{"compound": "TiSiC2", "space_group": "P3m1", "method": "PET-OMAD-S (machine-learned potential)", "c44 [GPa]": 66.63, "Poisson's ratio ν_H in the Hill approximation": 0.308, "polycrystalline longitudinal sound velocity [km/s]": 8.922, "polycrystalline transverse sound velocity [km/s]": 4.698, "elastic-constant Debye temperature T_D [K]": 691.0}
{"compound": "B1 scandium monosulphide", "method": "GGA-PBE", "c44 [GPa]": 34.38, "Poisson's ratio ν_H in the Hill approximation": 0.270, "polycrystalline longitudinal sound velocity [km/s]": 6.949, "polycrystalline transverse sound velocity [km/s]": 3.904, "elastic-constant Debye temperature T_D [K]": 496.2}
{"compound": "Ti (titanium)", "space_group": "Fm-3m", "experiment": "Ti (P63/mmc): plasma energy 2.52 eV (Drude fit by eye to infrared optical constants), longitudinal speed of sound 5.99 km/s (298 K), transverse speed of sound 3182 m/s (293 K); Ti (hcp, P63/mmc): Poisson's ratio 0.34", "method": "r²SCAN", "c44 [GPa]": 65.85, "direction-averaged ω_p [eV]": 5.652, "(ρλ)_avg over directions [10⁻¹⁶ Ω m²]": 5.918, "Poisson's ratio ν_H in the Hill approximation": 0.341, "polycrystalline longitudinal sound velocity [km/s]": 6.003, "polycrystalline transverse sound velocity [km/s]": 2.951}
{"compound": "CaCu5-type YCu5", "space_group": "P6/mmm", "method": "PET-OMAD-S (machine-learned potential)", "c44 [GPa]": 44.77, "Poisson's ratio ν_H in the Hill approximation": 0.321, "polycrystalline longitudinal sound velocity [km/s]": 4.704, "polycrystalline transverse sound velocity [km/s]": 2.415, "elastic-constant Debye temperature T_D [K]": 331.9}